| compound | space group | functional | remark | net magnetic moment [μB per atom] | expt. |
|---|---|---|---|---|---|
| Pr3Os | Pnma | r²SCAN | 4f moments left out | 0.00 | - |
| CsCl₃ | No. 62 | HSE06+D3 | - | 0.00 | - |
| Ta₃C₂P | No. 160 | r²SCAN | - | 0.00 | - |
| AgPd₂Al₅O₁₀H₂ | No. 166 | r²SCAN | - | 0.00 | - |
| VTc₆C | No. 148 | r²SCAN | - | 0.00 | - |
| InHf₄S₇ | No. 166 | r²SCAN | - | 0.00 | - |
| MoSI | No. 216 | r²SCAN | - | 0.00 | - |
| Zr5Al3 | I4/mcm | r²SCAN | the magnetic order is undecided | 0.32 | - |
| ScPdZn | No. 63 | r²SCAN | - | 0.00 | - |
| silicon dioxide | No. 33 | r²SCAN | - | 0.00 | - |
| Heusler Fe₂MnSi | - | r²SCAN | - | 0.00 | saturation moment per atom 0.4625 μB (2 K, spontaneous magnetization) |
| thallium metaborate | No. 167 | r²SCAN | - | 0.00 | - |
| La₄As₃ | No. 139 | r2SCAN+rVV10 | - | 0.00 | - |
| B2OS2 | P-3m1 | r2SCAN+D4 | - | 0.00 | - |
| Sc₃ZrH₄S₂ | No. 156 | PBEsol | - | 0.00 | - |
| Be7B | Fm-3m | PBEsol | - | 0.00 | - |